Computed values

When HfSSe in P2/m, monoclinic is calculated with PBE+D3(BJ), the min. S–1NN distance is 2.544 Å and the maximum first-shell bond length around sulfur is 2.549 Å. We ran GW (G0W0 from PBE) on RbO3Cl in R3m, rhombohedral (cell parameters taken from RbO3Br) and found that its computed minimum direct band gap is 8.716 eV. When ordered WS1.25Se0.75 in P3m1, trigonal ((0001) biaxial strain, ε = -2%) is calculated with PBE+D3(BJ), the length of lattice vector a is 3.134 Å, the c-axis lattice parameter is 24.92 Å, the calculated density is 8.871 g/cm³, the mean distance to the closest neighbouring atom is 2.429 Å, the min. Se–1NN distance is 2.517 Å and the maximum first-shell bond length around selenium is 2.518 Å. When RuCrCoSi in F-43m, cubic is calculated with PBEsol, the bulk modulus K is 261 GPa. We ran revPBE on YCrO3 in R3c, rhombohedral (remark: doubtful: it includes the strain energy of another functional's geometry) and found that its formation energy from the elements is -2.72 eV atom⁻¹. When an ultrathin sheet of GeSSe (cell parameters taken from SnSSe) is calculated with HSE06, the ionization energy is 6.76 eV. We ran BLYP on In2GaAlN4 in Cm (+1.5% uniaxial strain along [100]) and found that its computed minimum direct band gap is 0.833 eV. We ran rigid-ion Morse (force field) on BaSr2O3 in P-3m1 (P-3m1 order with 17% unlike pairs) and found that its average volume per atom is 18.2 Å³ per atom. We ran PBE+D3(BJ) on NbW3S8 in P-6m2, hexagonal and found that its length of lattice vector a is 3.188 Å, its c-axis lattice parameter is 24.08 Å, its calculated density is 7.058 g/cm³, its mean distance to the closest neighbouring atom is 2.421 Å, its min. Nb–1NN distance is 2.442 Å and its maximum first-shell bond length around niobium is 2.442 Å. When CdZn3SeTe3 in Pmm2 is calculated with WC, the computed minimum direct band gap is 0.873 eV. We ran LDA on Sn4GeSi7 in Cm (+2% uniaxial strain along [010], other dimensions held) and found that its average DOS within approximately ±0.4 eV of the Fermi level is 0.099 states/eV per atom, its strain energy per atom is 3.455 meV/atom and its tension-positive uniaxial stress is 2.387 GPa. When PbCdSe2 in P3m1, trigonal is calculated with PBEsol0, the computed band-gap energy is 1.92 eV. We ran PBE on PbSrNb2O6 in I-42m, tetragonal and found that its calculated density is 7.109 g/cm³, its mean distance to the closest neighbouring atom is 2.180 Å, its length of lattice vector a is 5.742 Å, its c-axis lattice parameter is 8.169 Å and its average Nb-site bond length (6 nearest neighbors) is 2.042 Å. When CdMnTe2 in R3m (at 1.5 GPa) is calculated with PBE (remark: doubtful: it includes the strain energy of another functional's geometry), the enthalpy relative to the P3m1 phase is -3.40 meV/atom. When Hf2Ag in I4/mmm, tetragonal is calculated with PBEsol, the average volume per atom is 19.8 Å³ per atom. We ran PBEsol on LuMnCo in Imma, orthorhombic (remark: not the ground state) and found that its total magnetic moment per atom is 0.45 μB/atom. We ran PBEsol on ordered Ga0.5Al0.5Sb in P2/m, monoclinic and found that its average Sb-site bond length (4 nearest neighbors) is 2.713 Å. In experiments on Mg2Cu (Fddd), the volume is 18.22 Å³/atom (diffraction). We ran PET-MAD-S 1.6 (machine-learned potential) on Mg2Cu in P6222, hexagonal and found that its average volume per atom is 17.7 Å³ per atom. We ran HSE06 on SrCaTi2O6 in P4/mmm, tetragonal and found that its computed band-gap energy is 3.28 eV. Experimentally, ZnO (P63mc) has a C44 of 42 GPa (wurtzite). We ran PET-MAD-S 1.6 (machine-learned potential) on wurtzite ZnO and found that its C44 is 37.76 GPa. We ran PBEsol on NbSeF2 in P4/mmm, tetragonal (cell parameters taken from NbSF2) and found that its average DOS within approximately ±0.2 eV of the Fermi level is 0.469 states/eV per atom and its avg. Fermi velocity vF is 5.092 10⁵ m/s. In the lab, GaP (zinc blende, F-43m) shows a highest zone-centre phonon of 367 cm⁻¹ (Raman spectroscopy). We ran PET-OMat-S (machine-learned potential) on 2H-GaP (remark: without LO-TO splitting) and found that its top zone-centre optical mode is 349 cm^-1. When a sheet of WSeTe is calculated with HSE06, the computed band-gap energy is 1.74 eV. As measured, Mn3Ga (D022, I4/mmm) has a saturation moment per atom of 0.26 μB. We ran PBEsol on Mn3Ga in Pm-3m and found that its total magnetic moment per atom is 1.07 μB/atom.